crystal & space group & system & experimental value & theory & volume [Å³ per atom] \\
\hline
2H-NbS2 & P63/mmc & at 0.5 GPa & - & LDA & 18 \\
SrVF5 & C2/c & - & SrVF5 (P21/c): volume 13.46 Å³/atom (diffraction) & PBE+U & 17 \\